ThGeTe(100) slab (#139), 4.2 Å thick layer
functional: DFT (r2SCAN)
valence band maximum below the vacuum level: 4.95 eV

MnP2SnSe6, sheet
functional: hybrid DFT (HSE06)
valence band maximum below the vacuum level: 5.46 eV

NaI (sodium iodide) (#225), (001) facet, 12.8 Å thick layer
functional: DFT (r2SCAN)
valence band maximum below the vacuum level: 6.26 eV
expt.: NaI (Fm-3m): ionisation energy 7.3 eV (photoemission threshold)

wurtzite zinc selenide(10-10) slab (#186), 10.3 Å thick layer
functional: DFT-PBEsol
valence band maximum below the vacuum level: 5.65 eV
expt.: ZnSe (F-43m): ionisation energy 6.82 eV (vacuum-cleaved surface)

rhombohedral germanium selenide(11-20) slab (#160), 3.9 Å thick layer
functional: DFT-PBE
valence band maximum below the vacuum level: 4.86 eV
expt.: GeSe (orthorhombic (GeS-type, Pnma)): ionisation energy 5.47 eV (photoemission)

BiSb3Te6, atomically thin sheet
functional: DFT-PBE
valence band maximum below the vacuum level: 5.02 eV

ZnSiN2 (zinc silicon nitride) (#160), (11-20) facet, 9.2 Å thick layer
functional: HSE06@PBE
valence band maximum below the vacuum level: 6.41 eV

low cristobalite (silica), (001) facet, 5.3 Å thick layer
functional: DFT-PBEsol
valence band maximum below the vacuum level: 8.02 eV
expt.: SiO2 (amorphous): ionisation energy 9.4 eV

AgHF2 (silver bifluoride) (#166), (11-20) facet, 5.5 Å thick layer
functional: DFT-PBEsol
valence band maximum below the vacuum level: 5.93 eV

AgPAsI(110) slab (#25), 5.5 Å thick layer
functional: PBE+D3(BJ)
valence band maximum below the vacuum level: 4.75 eV

Mg3Zn2O5 (C2/m), (100) surface, 13.1 Å film
functional: DFT-PBE
valence band maximum below the vacuum level: 4.27 eV

AlGaS3(010) slab (#12), 7.2 Å thick layer
functional: HSE06@PBE
valence band maximum below the vacuum level: 6.00 eV

In3AsSb2(010) slab (#44), 6.8 Å thick layer
functional: PBE+D4
valence band maximum below the vacuum level: 4.71 eV

InS (P-6m2), sheet, 4 layers
functional: r2SCAN+D3(BJ)
valence band maximum below the vacuum level: 6.12 eV

Ga3Al2As5 (Imm2), (100) surface, 4.1 Å film
functional: SCAN
valence band maximum below the vacuum level: 5.64 eV

alpha-Ga2O3 (R-3c), (0001) surface, 6.7 Å film
functional: HSE06@PBE
valence band maximum below the vacuum level: 8.50 eV

PtSeTe(11-20) slab (#156), 3.9 Å thick layer
functional: DFT-PBE
valence band maximum below the vacuum level: 4.12 eV

Sb2S3 (antimony trisulfide) (#62), atomically thin sheet, 3L
functional: PBE+D3(BJ)
valence band maximum below the vacuum level: 5.38 eV

SiH (#164), atomically thin sheet, 2L
functional: rev-vdW-DF2
valence band maximum below the vacuum level: 5.32 eV

PbSe (lead selenide) (#63), atomically thin sheet, 1 monolayer
functional: PBE0@PBE
valence band maximum below the vacuum level: 5.21 eV

ZnLi2Si3(11-20) slab (#156), 4.1 Å thick layer
functional: DFT-PBEsol
valence band maximum below the vacuum level: 3.60 eV

3R-molybdenum diselenide, atomically thin sheet, 1 monolayer
functional: PW91
valence band maximum below the vacuum level: 5.35 eV

tetradymite-type Sb2SeTe2 (#166), atomically thin sheet, 1 monolayer
functional: r2SCAN+D4
valence band maximum below the vacuum level: 5.08 eV

24H-cadmium iodide, atomically thin sheet, 2L
functional: optB88-vdW
valence band maximum below the vacuum level: 6.50 eV

ScYN2(110) slab (#123), 7.1 Å thick layer
functional: hybrid DFT (HSE06)
valence band maximum below the vacuum level: 3.71 eV

RbTlTe (Pnma), (010) surface, 7.7 Å film
functional: BLYP+D3(BJ)
valence band maximum below the vacuum level: 3.27 eV

ordered Si0.5Sn0.5(0001) slab (#187), H-terminated 20.9 Å slab
functional: DFT-PBEsol
valence band maximum below the vacuum level: 4.29 eV

InSbSe3 (#160), atomically thin sheet, 1 monolayer
functional: r2SCAN+D3(BJ)
remark: doubtful
valence band maximum below the vacuum level: 6.05 eV

PtSnSe2S2, atomically thin sheet
functional: PBE0@PBE
valence band maximum below the vacuum level: 6.32 eV

orthorhombic vanadium pentoxide(010) slab (#59), 11.6 Å thick layer
functional: PBE+U
valence band maximum below the vacuum level: 6.58 eV

Ga2AlIn3S6, atomically thin sheet
functional: PBE+D3
remark: doubtful
valence band maximum below the vacuum level: 6.64 eV

CaZn2As2 (P-3m1), (10-11) surface, 9.7 Å film
functional: DFT-PBE
valence band maximum below the vacuum level: 4.65 eV